[r²SCAN] wurtzite CdSe (remark: doubtful): one-third of the trace of the high-frequency dielectric tensor = 6.402, isotropic average of the lattice thermal conductivity tensor at 300 K = 7.751 W m⁻¹ K⁻¹, 300 K lattice thermal conductivity (LTC) transverse to the c axis = 7.490 W m⁻¹ K⁻¹, c-axis lattice thermal conductivity at 300 K = 8.273 W m⁻¹ K⁻¹, mean phonon thermal conductivity κph at 300 K, excluding phonon-isotope scattering = 7.943 W m⁻¹ K⁻¹, long-wavelength index of refraction (isotropic average) = 2.530; vs measured: electronic permittivity = 6.1 (wurtzite, averaged), thermal conductivity = 9 W/(m K) (295 K), thermal conductivity = 6.2 W/(m K) (hexagonal, point group 6mm, single crystal, in the basal plane, 293 K), thermal conductivity = 6.9 W/(m K) (hexagonal, single crystal, along c, undoped), refractive index = 2.55 (wurtzite, at 860 nm)
[HSE06] monoclinic Ni2Ga2Si (C2/m): cell volume per atom = 13.0 A^3/atom
[r²SCAN] TaNbGe (I4mm), on the lattice of TaNbSn: basal-plane resistivity scaling figure of merit (ρ0λ) = 18.28 10⁻¹⁶ Ω m², ρλ along the c-axis = 13.91 10⁻¹⁶ Ω m²
[HSE06] MgSe (P42/mnm), +1.12% shear strain between [001] and [110]: theoretical band gap = 3.64 eV; vs measured: unstrained MgSe (zinc blende, F-43m): band gap = 4.05 eV (300 K)
[HSE06] matlockite-type BaFCl (P4/nmm), +3.6% shear strain between [001] and [110] (remark: without LO-TO splitting): highest-frequency Γ mode without LO–TO splitting = 279 cm^-1
[MACE-MPA-0+D3(BJ) (machine-learned potential)] monoclinic wolframite ScNbO4, +1% uniaxial strain along [001]: strain energy per atom = 0.740 meV/atom, applied uniaxial stress (σ > 0 for tension) = 2.009 GPa
[PBEsol] tetragonal Sr2PdCuN (P4/mmm) (remark: without LO-TO splitting): highest-frequency Γ mode without LO–TO splitting = 689 cm^-1
[AM05+SOC] GePbSi3C4Sn (P1) (remark: doubtful: it includes the strain energy of another functional's geometry): ΔH_mix relative to GeSi4C4Sn (I-4) and GePb4C4Sn (I-4) = 18.43 meV/atom
[MS2] chalcopyrite AgAlS2: formation energy per atom = -0.81 eV per atom
[r²SCAN] triclinic ZnIn2S2TeSe (P1): static k value = 10.1
[SG4] K2NaLuF6 (I4/m): cell volume per atom = 16.4 A^3/atom
[r²SCAN] rhombohedral NaIrSSe (R3m): cell volume per atom = 23.2 A^3/atom
[PBEsol] tetragonal ZrFeNiSi2 (I-4m2): formation energy per atom = -0.82 eV per atom
[LDA] cubic Ta (Im-3m), -1.5% biaxial strain in the (111) plane: basal-plane resistivity scaling figure of merit (ρ0λ) = 4.130 10⁻¹⁶ Ω m², ρλ along the c-axis = 4.022 10⁻¹⁶ Ω m², strain energy per atom = 6.588 meV/atom, avg. in-plane stress (+ = tension) = -4.422 GPa
[N12] tetragonal V3O4 (I4/mmm) (remark: doubtful): cell volume per atom = 9.1 A^3/atom
[LAK] hexagonal Ti4GeC2P (P-6m2): formation energy per atom = -0.94 eV per atom
[TASK] tetragonal Cd2PAt (I-42d): CBM effective mass = 0.15 m₀
[HSE06] monoclinic RbKPb2S3 (Cm) (remark: doubtful: the cell and its end members may not have kept one structure): ΔH_mix relative to K2Pb2S3 (C2/m) and Rb2Pb2S3 (C2/m) = 0.365 meV/atom
[r2SCAN+D3(BJ)] rhombohedral Bi2Se3 (R-3m), +1.2% uniaxial strain along [11-20] (remark: without LO-TO splitting): highest-frequency Γ mode without LO–TO splitting = 182 cm^-1; vs measured: unstrained Bi2Se3 (R-3m): highest zone-centre phonon = 172.5 cm⁻¹ (Raman)
[PET-OMAD-S (machine-learned potential)] orthorhombic VAl (Cmmm) (remark: doubtful: it relaxed to a cell whose proportions differ from the given one's by over 8%): bulk modulus K = 145 GPa
[PBE0] orthorhombic Al3B2As5 (Imm2): theoretical band gap = 2.08 eV
[r2SCAN+D3(BJ)-ATM] 2H-CuAlO2 (P63/mmc): lowest optical phonon frequency at Γ (imaginary shown as negative) = 76.21 cm^-1, one-third of the trace of the high-frequency dielectric tensor = 5.270, long-wavelength index of refraction (isotropic average) = 2.296, Δn (ne − no) = -0.364; vs measured: CuAlO2 (R-3m): electronic permittivity = 5.1 (single crystal, in the basal plane, fit to refractive-index dispersion from interference fringes)
[PBEsol] tetragonal In4Bi2SbSe (I-42m): formation energy per atom = -0.04 eV per atom
[r²SCAN] tetragonal Li4BaN2 (I4_1/amd): cell volume per atom = 14.8 A^3/atom